First-principles data

Experiment gives MnPtSb (F-43m) a Curie-Weiss temperature of 670 K. Within PBE linear response, MnPtSb (space group #216) (transition: Curie) is found to have a Weiss temperature from linear-response exchange parameters of 964 K and a spin-wave bandwidth (linear response) of 158 meV. BaSr2BN3 (space group #99) was studied in r2SCAN+rVV10, where its net magnetization equals 0.00 μB per atom. Within GGA-PBE, HgGeB2O6 (space group #24) is found to have a density of 1.81 g cm⁻³ and an E_coh of 5.21 eV per atom. In experiments on BiFeO3 (R3c), the saturation magnetisation is 0.0146 T (nanostructure, 300 K, weak ferromagnetism, nanocrystalline film, from hysteresis loop). In experiments on BiFeO3 (rhombohedrally distorted perovskite, R3c), the ordered moment is 4.11 μB (single crystal, for Fe). Within r²SCAN, BiFeO3 (space group #33) is found to have a largest local moment of 3.63 Bohr magnetons, a μ_0M_s of 0.00 T and a magnetic energy difference ΔE = E_other − E_FM (lowest-energy other order) of -213.4 meV per magnetic atom. Within r²SCAN, CsKCdO2 (space group Pnma) is found to have a density of 5.11 g cm⁻³, a formation energy with respect to competing phases of 37 meV per atom and an E_coh of 2.89 eV per atom. Measurements on Cu2S (P43212) find a volume of 15.02 Å³/atom (diffraction). Cu2S (space group #90) (ISPIN = 1) was studied in r2SCAN+rVV10, where its V/N equals 16.3 Å³/atom. In experiments on YFeO3 (Pnma), the density is 5.667 g/cm³ (perovskite, from unit-cell volume). Within r²SCAN, perovskite YFeO3 is found to have a density of 5.71 g cm⁻³, a formation energy with respect to competing phases of 0 meV per atom and an E_coh of 6.27 eV per atom. Cs2PtSn (space group #63) was studied in r²SCAN, where its net magnetization equals 0.00 μB per atom. Within r2SCAN+rVV10, CsAlTi2O6 (space group #71) is found to have a formation energy from the elements of -3.19 eV per atom. Within r²SCAN, Cs2LiAsO4 (space group #36) is found to have a density of 4.55 g cm⁻³, a formation energy with respect to competing phases of -10 meV per atom and an E_coh of 4.09 eV per atom. Fe2VO5 (space group #15) was studied in r2SCAN+U, where its density equals 4.10 g cm⁻³ and its formation energy with respect to competing phases equals 50 meV per atom. When CaMnSi (P4/nmm) is measured, the volume is 20.82 Å³/atom (diffraction). CaMnSi (space group #62) was studied in r²SCAN, where its V/N equals 20.3 Å³/atom. Within GGA-PBE, CsPtTl (space group Pnma) is found to have a calculated energy band gap of 0.00 eV. EuNi4B (space group #191) was studied in GGA-PBE, where its formation energy from the elements equals -0.34 eV per atom. Within r²SCAN, CsPd2F5 (space group #74) is found to have a maximum altermagnetic spin splitting of 0.33 eV, an average altermagnetic spin splitting of 0.048 eV and an energy by which the lowest altermagnetic ordering is favored over its best non-AM competitor of 3.3 meV per magnetic atom. Rb4MgI6 (space group Im-3m) was studied in HSE06, where its calculated direct gap E_g^dir equals 4.55 eV. Within HSEsol, AgSi2BP4 (space group I-42m) is found to have a calculated direct gap E_g^dir of 1.59 eV, a density of 3.73 g cm⁻³ and a formation energy with respect to competing phases of 69 meV per atom. alpha-AlO(OH) was studied in GGA-PBE, where its net magnetization equals 0.00 μB per atom. GaOCl (space group #29) was studied in HSE06+D3, where its calculated energy band gap equals 4.37 eV. Experimentally, BaTeO3 (P21/m) has a band gap of 3.7 eV (powder, diffuse reflectance). Within r2SCAN+rVV10, BaTeO3 (space group P21/m) is found to have a calculated energy band gap of 3.09 eV. As measured, MnSe (NaCl type, Fm-3m) has a band gap of 2.5 eV. NiAs-type MnSe (double counting: following, kelvin: 600) was studied in PBEsol+DMFT at 600 K, paramagnetic, where its paramagnetic DFT+DMFT gap equals 2.5 eV, its maximum persistent local moment μ_loc (one Cartesian component, paramagnetic DMFT) equals 4.8 Bohr magnetons and its largest DMFT instantaneous local moment m_inst along the spin quantisation axis equals 4.79 Bohr magnetons. Within r²SCAN, K2SrWO5 (space group #129) is found to have a calculated direct gap E_g^dir of 3.26 eV. Within r²SCAN, Li4Ni2Pt3Ge (space group #166) is found to have a formation energy from the elements of -0.45 eV per atom. Within r²SCAN, Re4CoOs3 (space group #38) is found to have a bulk modulus B_0 of 384 GPa. NaZnAlN2 (space group #156) was studied in r2SCANh, where its calculated energy band gap equals 1.77 eV. CsAg2I3 (space group #115) was studied in HSE06, where its calculated energy band gap equals 3.07 eV. Ti5Si2C3 MAX phase was studied in r²SCAN, where its net magnetization equals 0.00 μB per atom. Within r2SCAN+rVV10, MnRh2TeSe3 (space group #44) is found to have a largest local moment of 4.14 Bohr magnetons, a μ_0M_s of 0.00 T and a magnetic energy difference ΔE = E_other − E_FM (lowest-energy other order) of -87 meV per magnetic atom. Ru3Ir4B5 (space group #187) was studied in r²SCAN, where its density equals 14.17 g cm⁻³, its E_coh equals 6.77 eV per atom and its electronic DOS g(E_F) equals 0.53 per eV per atom. Ba2NiIrO6 (space group R-3m) was studied in r²SCAN, where its largest local moment equals 1.59 Bohr magnetons, its μ_0M_s equals 0.17 T and its magnetic energy difference ΔE = E_other − E_FM (lowest-energy other order) equals -7 meV per magnetic atom. Within r2SCAN+rVV10, PtO2 (space group #65) (ISPIN = 1) is found to have a V/N of 12.5 Å³/atom. Within r2SCAN+rVV10, Rb2NbVBr6 (space group #164) is found to have a net magnetization of 0.00 μB per atom.